Simulation summary

1. DyMn6Ge6 (space group P6/mmm): r2SCAN meta-GGA (remark: 4f moments left out) site magnetic moment (max.) 2.45 μB, saturation magnetic polarisation Js 0.00 T, magnitude of the spin polarization at the Fermi level 0.00 %, E(lowest non-FM order) − E(FM) -18 meV per magnetic atom; vs measured: ordered moment = 9 μB (for Dy, 2 K, neutron diffraction)
2. Mg7Hg8SnSi16As32 (space group I-4): HSEsol E_f -0.2 eV/atom
3. SrAg2SiSe4 (space group I-42m): r2SCAN+rVV10 density ρ 5.46 g cm⁻³, energy relative to competing phases 6 meV atom⁻¹, cohesive energy Ec 3.85 eV/atom
4. NbRe (space group Cmmm), (010) surface: DFT (PBEsol) work function Φ 4.7 eV
5. YAgTe2 (space group P-421m): r2SCAN meta-GGA E_f -1.1 eV/atom
6. ScTi2N (space group Cmmm), H_i: r2SCAN meta-GGA binding energy (BE) of one additional H atom 1.04 eV, effective volume of one added hydrogen atom 0.4 Å^3, change in total magnetization of the cell upon insertion of one H atom 0.00 μB
7. Cd2ZnSe3 (space group Imm2): evGW0 calculated bandgap energy 2.0 eV; vs measured: Cd2ZnSe3 (alloy, P63mc): band gap = 1.99 eV (295 K, photoluminescence)
8. Sc5ZrN4(100) slab (space group C2/m): r2SCAN meta-GGA NH3 adsorption energy ΔE_ads in the molecular state from r2SCAN -0.76 eV
9. CuCrP2Se6 (space group C2/c): harmonic phonons (r2SCAN+rVV10, with PBEsol+U's Born charges) lowest Γ-point optical phonon frequency (r2SCAN, negative if imaginary) 18 cm^-1, largest vibrational wavenumber at the Brillouin-zone centre (r2SCAN, LO shift omitted) 491 cm^-1, r2SCAN frequency of the softest cell-doubling mode (imaginary shown as negative) 13 cm^-1, largest imaginary phonon frequency (r2SCAN, given as negative, 0 if none) 0 cm^-1, ω_max (r2SCAN) 493 cm^-1, avg. phonon freq. (DFT, r2SCAN) 184 cm^-1
10. Na2ZnRhO4 (space group P2/m): HSE06 hybrid DFT average volume per atom 11 Å³ per atom
11. BaSnTeO6 (space group P312): r2SCAN meta-GGA net magnetic moment μ 0.0 μB per atom
12. Ag8Pd(BC4N4)7(CN)4 (space group P1): HSE06 hybrid DFT calculated lowest direct bandgap 0.07 eV